YCuTe$_2$ (P3m1, trigonal)
functional: HSE06
calculated minimum direct band gap: 2.10 eV
bandgap calculated with spin–orbit coupling (SOC): 0.87 eV
measured: YCuTe2 (low-temperature trigonal, P-3m1): band gap = 0.6 eV (ceramic)